Computed values

1. CaCd<sub>2</sub>As<sub>2</sub> in P-3m1: r2SCAN+rVV10 E<sub>form</sub> -0.74 eV atom⁻¹
2. Cs3Ta(O2)4 in I-42m: DFT-HSE06 calculated smallest direct band-gap energy E<sub>g</sub>,dir 5.59 eV, calculated fundamental gap including spin–orbit effects 5.43 eV
3. YAl<sub>2</sub>Si<sub>2</sub> in P-3m1: PBEsol, Reuss's bound at 300 K PBEsol Reuss bulk modulus K<sub>R</sub> at 300 K 80 GPa
4. Be<sub>2</sub>SiS<sub>4</sub> in I-42m, compare: mixture: DFT-PBEsol V<sub>PBEsol</sub> 16.63 Å³/atom, PBEsol formation energy -0.881 eV atom⁻¹
5. SbTeCl9 in P63: an independent-particle absorption spectrum (r2SCAN+D4, shifted to HSE06's gap) IPA optical dielectric constant 3.75, static birefringence Δn (IPA) 0.061, zero-frequency IPA refractive index n(0) 1.94, constringence 14.3, calculated absorption onset relative to the band gap 0.05 eV
6. α-ruthenium tetraphosphide in P2<sub>1</sub>/c, temperature: 300: Boltzmann equation in PET-MAD, on a structure that the potential relaxed and DFT didn't average phonon thermal conductivity at 300 K from Boltzmann transport with an ML potential 20.87 W/(m K), κ<sub>ph</sub> at 300 K along the most thermally conductive direction, from the BTE using a machine learning potential (MLP) 25.52 W/(m K), lattice thermal conductivity along the least conductive direction at 300 K (BTE, machine-learned potential) 18.44 W/(m K), MLIP-based Boltzmann-transport lattice thermal conductivity anisotropy (highest/lowest direction) at 300 K 1.38, isotopically pure mean κ<sub>L</sub> at 300 K (MLIP, BTE) 21.71 W/(m K), average phonon linewidth as a percentage of frequency at 300 K from a BTE calculation with a machine learning potential (MLP) 0.5 %
7. Sr(HF)2(HF2)F in P1: DD-r2SCANH with spin-orbit coupling DD-r²SCANH direct–fundamental gap difference E<sub>g</sub>,dir − E<sub>g</sub> 0.00 eV
8. Li<sub>4</sub>Mg<sub>3</sub>In<sub>4</sub>Cl<sub>14</sub> in Cmmm: r2SCAN+rVV10 magnetization M 0.00 μ_B/atom
9. Na<sub>2</sub>(N<sub>3</sub>)Cl in C2/m: DFT-r2SCAN calculated band gap 4.87 eV
10. ScB3O6 in Ibam: r2SCAN+rVV10 magnetization M 0.00 μ_B/atom
11. Mg3BeAl3Si2 in P-62m: DFT-r2SCAN resistivity ρ at 300 K 17.6 μΩ-cm
12. NiBeSi<sub>3</sub> in R3m: DFT-r2SCAN theoretical density 3.31 g/cm^3, cohesion energy 4.53 eV atom⁻¹, DOS at E<sub>F</sub> 0.349 per eV per atom
13. zinc germanate in I-42d: DFT-HSE06 calculated band gap 3.89 eV [experimental value: Zn2GeO4 (R-3): band gap 4.68 eV]
14. SnNbCl<sub>7</sub> in Cm: r2SCAN+rVV10 calculated Kane energy E<sub>P</sub> of the lowest direct interband transition 0.07 eV
15. AgHg(CO<sub>3</sub>)F in P1: DFT-r2SCAN theoretical density 7.01 g/cm^3, cohesion energy 3.93 eV atom⁻¹
16. Sr2RhTaO6 in P21/c: DFT-r2SCAN magnetization M 0.00 μ_B/atom
17. molybdenum trioxide in P2<sub>1</sub>/c: r2SCAN+D4 magnetization M 0.00 μ_B/atom
18. ordered In<sub>0.5</sub>Ga<sub>0.5</sub>Pb in R-3m: PET-OMAD, harmonic (on a structure that the potential relaxed and DFT didn't) lowest zone-center optical phonon frequency (MLIP, imaginary shown as negative) 24 cm⁻¹, ML-potential frequency of the top Gamma-point phonon excluding the LO shift 125 cm⁻¹, phonon ω<sub>min</sub> over cell-doubling q (ML potential, < 0 if imaginary) -25 cm⁻¹, most negative phonon frequency (MLIP, 0 if no imaginary modes) -25 cm⁻¹, maximum phonon frequency (machine-learning potential) 125 cm⁻¹
19. Ca2ZnP2 in Cmc21: DFT-r2SCAN optical dielectric constant entering the Fröhlich polaron model 8.39, total (electronic + ionic) dielectric constant used for polaron modeling 15.9
20. SrEuTi<sub>2</sub>O<sub>5</sub> in P4/mmm: DFT-r2SCAN theoretical density 6.00 g/cm^3, formation energy with respect to competing phases 38 meV per atom, cohesion energy 6.27 eV atom⁻¹, DOS at E<sub>F</sub> 0.31 per eV per atom
21. CaPtN in Amm2: r2SCAN+rVV10 lowest plasma energy E<sub>p</sub> over electric-field directions 0.79 eV, solar absorptance α<sub>s</sub> (flat surface) 52 %, plasmonic figure of merit −ε′/ε″ at 633 nm 0.00, R(633 nm) 49 %, absolute reflectance anisotropy between polarizations at 633 nm 68 points
22. BaIn<sub>2</sub>O<sub>4</sub> in Fd-3m: DFT-r2SCAN average volume per atom 16.1 Å³/atom [experimental value: BaIn2O4 (P21/c): volume 14.68 Å³/atom (diffraction)]
23. GaSCl in Pnnm: DFT-HSE06 calculated smallest direct band-gap energy E<sub>g</sub>,dir 4.13 eV
24. Ba2LuTaO6 in Fm-3m: DFT-r2SCAN ion-clamped dielectric constant 4.35, min ω<sub>opt</sub>(Γ) -7 cm⁻¹, highest phonon frequency at Γ with the non-analytical term correction 825 cm⁻¹